Computed values

We ran LAK on Ge5Nb2SiTa (C2) and found that its calculated energy gap is 0.00 eV. When C16H4F6P2S2 (P-1) is calculated with SevenNet-0+D3(BJ) (machine-learned potential), the volume is 12.0 Å^3/atom. We ran TM on Al2CoSi2 (C2/m) and found that its density of states within about 0.2 eV of the Fermi energy is 0.292 states/eV per atom. We ran HSE06 on Cr4Se8Zr (P-3m1) (biaxially strained by +0.75% in the (0001) plane) and found that its magnetic moment is 0.91 Bohr magnetons per atom. When CuIn2MnPt2Ti2 (P-4m2) (with the lattice vectors of Ti2MnPt2CuAl2) is calculated with r²SCAN, the bulk elastic modulus is 281 GPa. We ran mBEEF on Cd2PbSTe2 (Imm2) and found that its CBM effective mass is 0.43 mₑ. We ran BEEF-vdW on Mg2In2O3Te2 (P-3m1) and found that its enthalpy of formation is -1.30 eV/atom. When CdPb3S3Se (R3m) is calculated with r²SCAN, the volume is 25.6 Å^3/atom. We ran MACE-MPA-0 (machine-learned potential) on CoPt7Si2 (I4/mmm) and found that its bulk elastic modulus is 213 GPa. When AlTi2NbN4 (R3m) is calculated with r²SCAN, the density of states within about 0.2 eV of the Fermi energy is 0.282 states/eV per atom. When CoMn (P4/mmm) (with the lattice vectors of IrMn) is calculated with r²SCAN+SOC, the density of states within about 0.4 eV of the Fermi energy is 0.838 states/eV per atom, the maximum spin magnetic moment on a single atom is 3.770 μB and the largest single-atom μ_orb (magnitude) is 0.069 μB. When LaCdPS (R-3m) is calculated with PBEsol (remark: without LO-TO splitting), the highest optical phonon frequency at Γ is 281 cm^-1. We ran WC on Ba2ScNbO6 (Amm2) (-4.5% biaxial strain in the (010) plane, other dimensions held) and found that its CBM effective mass is 0.64 mₑ. When 3R-CCl2Lu2 (under uniaxial strain of +2% in the [1-100] direction) is calculated with r²SCAN+D3(BJ), the avg. transverse strain εT is -0.425 %. When Fe3Au8 (C2/m) is calculated with LDA, the density of states within about 0.4 eV of the Fermi energy is 0.983 states/eV per atom, the spin polarization ratio near the Fermi energy is -69.78 % and the maximum spin magnetic moment on a single atom is 2.998 μB. We ran PBEsol on Cr2Ir (Cmcm) (ε_biax = +3% in the (001) plane, all other strains zero) (remark: doubtful: the average over energy may be far from the value at the Fermi level itself, and can even change the other way) and found that its density of states within about 0.2 eV of the Fermi energy is 1.193 states/eV per atom. When GeO4Si (I41md) (biaxially strained by -3% in the (001) plane) is calculated with rigid-ion Morse (force field), the volume is 8.6 Å^3/atom. We ran TASK on bismuth manganese trioxide (BiMnO3) (C2/c) (ferromagnetic (100) sheets with alternating magnetization) and found that its calculated energy gap is 0.52 eV. As measured, BiMnO3 (monoclinic distorted perovskite, C2/c) has a band gap of 0.9 eV (powder, soft X-ray emission and absorption). We ran HSE06 on Ga2In (I4/mmm) (under uniaxial strain of +2% in the [100] direction) (remark: doubtful: the k-mesh, or the interpolation on it, may be too coarse) and found that its density of states within about 0.2 eV of the Fermi energy is 0.314 states/eV per atom and its average vF is 13.10 10⁵ m/s. We ran r²SCAN on Te3W (Cmcm) (+3.6% shear deformation between [001] and [100]) and found that its density of states within about 0.2 eV of the Fermi energy is 0.367 states/eV per atom. We ran PBEsol on MnNd2ReSn2 (P-4m2) (at 3 GPa) (remark: doubtful) and found that its volume is 22.4 Å^3/atom. When GaAl2N2As (P3m1) (-0.75% biaxial strain in the (10-10) plane) is calculated with r²SCAN, the density of states within about 0.4 eV of the Fermi energy is 0.106 states/eV per atom, the total energy per atom referenced to zero strain is 1.076 meV atom⁻¹ and the ⟨σ∥⟩ (tension positive) is -1.811 GPa. When Co2CuO5Sr2 (Amm2) is calculated with PBEsol, the density of states within about 0.2 eV of the Fermi energy is 0.621 states/eV per atom, the spin polarization ratio near the Fermi energy is -48.87 % and the maximum spin magnetic moment on a single atom is 1.528 μB. When C4H4O2 (P-1) is calculated with rVV10 (remark: doubtful), the hole effective mass (harmonic mean over directions) is 2.713 mₑ. When MgPb3S4 (C2/m) (biaxially strained by -1% in the (001) plane) is calculated with rSCAN, the CBM effective mass is 0.26 mₑ. When Co4AgRu5 (P4/mmm) is calculated with PBEsol, the bulk elastic modulus is 266 GPa. We ran r²SCAN+rVV10 on NiAu4 (Immm) (on the lattice of PdAu4) and found that its density of states within about 0.2 eV of the Fermi energy is 0.588 states/eV per atom. When NiPd8In5 (Amm2) is calculated with r²SCAN, the crystallographic density Dx is 10.73 g/cm3, the average nearest-neighbor distance ⟨dNN⟩ is 2.758 Å, the a-axis lattice constant is 3.893 Å, the lattice parameter b is 4.033 Å, the c-axis lattice parameter is 29.27 Å and the average Pd-site bond length (12 nearest neighbors) is 2.852 Å. When FeCo9Pt2 (P3m1) is calculated with PET-OMat-S (machine-learned potential), the elastic tensor component C44 is 74.18 GPa, the Poisson's ratio (Voigt–Reuss–Hill average) is 0.266, the vL (polycrystal) is 5.036 km/s, the polycrystalline shear wave velocity is 2.843 km/s and the Debye temperature derived from elastic moduli is 412.4 K. When Mo3Te4 (R-3) is calculated with WC (remark: doubtful: it includes the strain energy of another functional's geometry), the enthalpy of formation is -0.26 eV/atom. When Mn2O3 (R-3) is calculated with HSEsol, the magnetic moment is 0.00 Bohr magnetons per atom. We ran r²SCAN on Al3BRh6Y2 (P-6m2) and found that its crystallographic density Dx is 7.729 g/cm3, its average nearest-neighbor distance ⟨dNN⟩ is 2.457 Å, its a-axis lattice constant is 5.582 Å, its c-axis lattice parameter is 7.062 Å and its average Rh-site bond length (8 nearest neighbors) is 2.592 Å.